compound	symmetry	case	expt.	theory	remark	result
Al4 Ni2 Ti1 Zn1	I4/mmm	-	-	PBEsol	doubtful: it relaxed to a cell whose proportions differ from the given one's by over 8%	density of states within about 0.4 eV of the Fermi level 0.423 states/eV per atom
NiPt	C2/m	-	Ni0.5Pt0.5 (alloy, Fm-3m): ordered moment 0.28 μB (for Ni, magnetic diffuse neutron scattering)	HSE06	doubtful: the run may have ended in a false, metastable or unconverged electronic or spin state	density of states within about 0.4 eV of the Fermi level 0.381 states/eV per atom; spin polarisation near the Fermi level -34.15 %; largest spin moment on one atom 1.207 μB
A15 Ta3Au	Pm-3n	Nb_{Au} defect, Nb doping level: 25%	-	HSE06	-	density of states within about 0.4 eV of the Fermi level 0.597 states/eV per atom
Be3 Nb1	R-3m	Va_{Be}^0 defect (site 3 of 3), simulation box of 48 atoms	-	LDA	-	density of states within about 0.4 eV of the Fermi level 0.387 states/eV per atom
Pd2 Ta3	I4/mmm	-	-	r²SCAN	-	density of states within about 0.4 eV of the Fermi level 0.687 states/eV per atom
Ge3 Mo1 Pd2	Pmc21	-	-	HSE06	-	density of states within about 0.4 eV of the Fermi level 0.237 states/eV per atom
Ba2PtCu	R3m	K substituting for Ba (site 1 of 2), 1 in 14	-	r²SCAN	-	density of states within about 0.4 eV of the Fermi level 0.664 states/eV per atom
Ba3Sc2HfO9	P-3m1	neutral Hf-on-Sc antisite, 30-atom cell	-	r²SCAN	-	density of states within about 0.4 eV of the Fermi level 0.705 states/eV per atom
Al1 Co1 Si1	F-43m	Co_{Al}^0 defect, simulation box of 24 atoms	-	LDA	-	density of states within about 0.4 eV of the Fermi level 0.607 states/eV per atom
Au2 Cu1 In2 Sn1	R3m	O_{i}^0 defect, simulation box of 24 atoms	-	vdW-DF-cx	-	density of states within about 0.4 eV of the Fermi level 0.354 states/eV per atom
Rh2 Ti2 Y1	I4/mmm	Va_{Ti}^0 defect, simulation box of 25 atoms	-	PBEsol	-	density of states within about 0.4 eV of the Fermi level 0.925 states/eV per atom
LaGa3Al	I4mm	-	-	r²SCAN	-	density of states within about 0.4 eV of the Fermi level 0.362 states/eV per atom